Calculations on Ni [Fm-3m] with DFT-r2SCAN yield an electronic density of states near the Fermi level (within about 0.4 eV) of 1.154 states/eV per atom, a degree of spin polarisation around E$_F$ of -76.90 % and a maximum local spin moment of 0.821 Bohr magnetons. Experiment gives Ni (Fm-3m) an ordered moment of 0.6 μB (for Ni, reduced to saturation at 0 K).